DFT results

At the r2SCAN+U level, K3CoF6 (space group I4/m) (remark: the magnetic order is undecided) shows a largest atom-resolved magnetic moment of 3.15 Bohr magnetons, a spontaneous magnetization of 0.00 T and an energy change from FM to the most stable non-FM ordering of 0.0 meV per magnetic atom.
In the lab, Sr4Fe4O11 (orthorhombic oxygen-vacancy-ordered perovskite, Cmmm) shows an ordered moment of 3.55 μB (powder, for Fe, neutron diffraction). At the r2SCAN+U level, Sr$_{4}$Fe$_{4}$O$_{11}$ (strontium iron oxide) (space group I4/mmm) shows a largest atom-resolved magnetic moment of 3.83 Bohr magnetons, a spontaneous magnetization of 0.00 T and an energy change from FM to the most stable non-FM ordering of -125 meV per magnetic atom.
According to r2SCAN+U+rVV10, Cs$_{2}$MnAuF$_{8}$ (cesium manganese gold fluoride) (space group C2/m) has a largest atom-resolved magnetic moment of 3.21 Bohr magnetons, a spontaneous magnetization of 0.00 T and an energy change from FM to the most stable non-FM ordering of -7 meV per magnetic atom.
According to r2SCAN, Y3Mg2Sn3 (space group P63/mcm) has a largest atom-resolved magnetic moment of 0.09 Bohr magnetons, a spontaneous magnetization of 0.05 T and a spin polarization ratio at the Fermi energy (absolute value) of 1 %.
At the r2SCAN level, ScCoSb (scandium cobalt antimonide) (space group Pnma) shows a largest atom-resolved magnetic moment of 1.23 Bohr magnetons, a spontaneous magnetization of 0.21 T, a spin polarization ratio at the Fermi energy (absolute value) of 8 % and an energy change from FM to the most stable non-FM ordering of 40 meV per magnetic atom.
At the r2SCAN+rVV10 level, Cs2CuMnF6 (space group I4/mmm) (remark: the magnetic order is undecided) shows a largest atom-resolved magnetic moment of 3.91 Bohr magnetons, a spontaneous magnetization of 0.29 T and an energy change from FM to the most stable non-FM ordering of 0.0 meV per magnetic atom.
Experiment gives CsMnAs (P4/nmm) an ordered moment of 4.07 μB (powder, for Mn, 10 K, neutron diffraction). At the r2SCAN+rVV10 level, CsMnAs (cesium manganese arsenide) (space group P4/nmm) shows a largest atom-resolved magnetic moment of 4.09 Bohr magnetons, a spontaneous magnetization of 0.00 T and an energy change from FM to the most stable non-FM ordering of -340 meV per magnetic atom.
At the PBE level, SrMnH8 (space group P42/nmc) shows a largest atom-resolved magnetic moment of 0.79 Bohr magnetons, a spontaneous magnetization of 0.00 T and an energy change from FM to the most stable non-FM ordering of -4 meV per magnetic atom.
At the r2SCAN level, BeFe$_{2}$O$_{4}$ (beryllium iron oxide) (space group Pnma) shows a largest atom-resolved magnetic moment of 3.86 Bohr magnetons, a spontaneous magnetization of 0.00 T and an energy change from FM to the most stable non-FM ordering of -222 meV per magnetic atom.
According to r2SCAN, MoFeBe (space group Cmcm) has a largest atom-resolved magnetic moment of 2.20 Bohr magnetons, a spontaneous magnetization of 0.74 T, a spin polarization ratio at the Fermi energy (absolute value) of 19 % and an energy change from FM to the most stable non-FM ordering of 13 meV per magnetic atom.
According to r2SCAN+rVV10, NpSe3 (space group P21/m) (remark: the magnetic order is undecided) has a largest atom-resolved magnetic moment of 3.07 Bohr magnetons, a spontaneous magnetization of 0.00 T, a spin polarization ratio at the Fermi energy (absolute value) of 0.0 % and an energy change from FM to the most stable non-FM ordering of -1 meV per magnetic atom.
According to r2SCAN, Cs$_{5}$MnO$_{4}$ (cesium manganese oxide) (space group P-1) has a largest atom-resolved magnetic moment of 2.98 Bohr magnetons, a spontaneous magnetization of 0.00 T and an energy change from FM to the most stable non-FM ordering of -44 meV per magnetic atom.
At the r2SCAN+U level, Ta$_{2}$MnO$_{5}$F$_{2}$ (space group I-4m2) shows a largest atom-resolved magnetic moment of 4.14 Bohr magnetons, a spontaneous magnetization of 0.00 T and an energy change from FM to the most stable non-FM ordering of -22 meV per magnetic atom.
When MnO (Fm-3m) is measured, the ordered moment is 4.79 μB (for Mn). At the r2SCAN+U level, MnO (space group P3) shows a largest atom-resolved magnetic moment of 4.01 Bohr magnetons, a spontaneous magnetization of 0.00 T and an energy change from FM to the most stable non-FM ordering of -131 meV per magnetic atom.
At the r2SCAN level, alpha-V$_{2}$Cu$_{3}$O$_{8}$ (space group P-1) (remark: the magnetic order is undecided) shows a largest atom-resolved magnetic moment of 0.66 Bohr magnetons.
At the r2SCAN+U level, LiNi$_{3}$Fe$_{2}$O$_{8}$ (lithium nickel iron oxide) (space group R-3m) shows a largest atom-resolved magnetic moment of 3.68 Bohr magnetons, a spontaneous magnetization of 0.00 T and an energy change from FM to the most stable non-FM ordering of -72 meV per magnetic atom.
At the PBE level, NaMnCrO4 (space group Imma) shows a largest atom-resolved magnetic moment of 2.50 Bohr magnetons, a spontaneous magnetization of 0.00 T and an energy change from FM to the most stable non-FM ordering of -19 meV per magnetic atom.
At the r2SCAN+U level, NiMnF4 (space group Cmmm) shows a largest atom-resolved magnetic moment of 4.25 Bohr magnetons, a spontaneous magnetization of 0.48 T and an energy change from FM to the most stable non-FM ordering of -28 meV per magnetic atom.
At the r2SCAN+U level, FeNa$_{2}$TeO$_{6}$ (space group R3) shows a largest atom-resolved magnetic moment of 1.87 Bohr magnetons and a spontaneous magnetization of 0.20 T.
According to r2SCAN+rVV10, UNbO$_{6}$H$_{2}$ (space group Pc) has a largest atom-resolved magnetic moment of 0.86 Bohr magnetons, a spontaneous magnetization of 0.00 T and an energy change from FM to the most stable non-FM ordering of -1 meV per magnetic atom.
According to PBE, MnSr$_{2}$SbO$_{6}$ (space group I4/m) has a largest atom-resolved magnetic moment of 3.08 Bohr magnetons, a spontaneous magnetization of 0.00 T and an energy change from FM to the most stable non-FM ordering of -10 meV per magnetic atom.
According to r2SCAN+U, FeSr$_{2}$SbO$_{6}$ (space group Cmmm) has a largest atom-resolved magnetic moment of 3.91 Bohr magnetons, a spontaneous magnetization of 0.00 T and an energy change from FM to the most stable non-FM ordering of -192 meV per magnetic atom.
According to r2SCAN+U, MgFe$_{2}$F$_{7}$ (magnesium iron fluoride) (space group P1) (remark: the magnetic order is undecided) has a largest atom-resolved magnetic moment of 4.01 Bohr magnetons, a spontaneous magnetization of 0.50 T and an energy change from FM to the most stable non-FM ordering of -24.3 meV per magnetic atom.
According to HSE06, LiFeTcO$_{4}$ (lithium iron technetium oxide) (space group Imma) has a largest atom-resolved magnetic moment of 3.81 Bohr magnetons and a spontaneous magnetization of 1.25 T.